Calculated properties

When KBa3CrTiRu2O12 (Cmme, #67) is calculated with hybrid DFT (HSE06), the calculated smallest direct gap is 0.90 eV.
We ran HSE06+D3 on LiBaMgSbTe (Pnma) and found that its calculated smallest direct gap is 1.43 eV, its theoretical density is 4.91 g/cm^3 and its decomposition energy (negative if stable) is 26 meV per atom.
We ran hybrid DFT (HSE06) on ordered RbSe0.25S0.75 (Cmmm, #65) and found that its calculated smallest direct gap is 2.47 eV and its calculated band gap with SOC is 2.36 eV.
We ran r²SCAN+rVV10 on WSe3 (tungsten selenide) (P1, #1) and found that its calculated smallest direct gap is 1.36 eV.
We ran hybrid DFT (HSE06) on Ba4P2Te (I-42d, #122) and found that its calculated smallest direct gap is 1.85 eV.
When HgReCl6 (mercury rhenium chloride) (C2, #5) is calculated with hybrid DFT (HSE06), the calculated smallest direct gap is 2.58 eV.
We ran r²SCAN+rVV10 on MoSiO5 (P4/mnc) and found that its calculated smallest direct gap is 2.57 eV.
When ZnAl3O5 (zinc aluminum oxide) (C2/m, #12) is calculated with DFT (r2SCAN), the calculated smallest direct gap is 2.29 eV.
When Y3CuAs2O2 (Pnma) is calculated with r²SCAN+rVV10, the calculated smallest direct gap is 0.07 eV.
We ran hybrid DFT (HSE06) on Ag2InGaSe4 (silver indium gallium selenide) (I-4, #82) and found that its calculated smallest direct gap is 1.18 eV. When AgGa0.5In0.5Se2 (alloy, I-42d) is measured, the band gap is 1.4 eV (optical transmission edge).
When Sr3Y2P4 (strontium yttrium phosphide) (Cmcm, #63) is calculated with DFT (r2SCAN), the calculated smallest direct gap is 0.81 eV.
We ran hybrid DFT (HSE06) on Sr3V2O8 (strontium vanadium oxide) (R-3m, #166) and found that its calculated smallest direct gap is 5.48 eV. In the lab, it shows a band gap of 3.45 eV (powder, 295 K, UV-visible diffuse reflectance).
We ran hybrid DFT (HSE06) on NaLiMgS2 (P3m1) and found that its calculated smallest direct gap is 3.98 eV.
When BaAg2Te2O8 (C2) is calculated with hybrid DFT (HSE06), the calculated smallest direct gap is 2.78 eV.
When Ca3Ge3V2O12 garnet is calculated with hybrid DFT (HSE06), the calculated smallest direct gap is 3.27 eV.
We ran hybrid DFT (HSE06) on CsZr3F13 (cesium zirconium fluoride) (P63mc, #186) and found that its calculated smallest direct gap is 7.97 eV.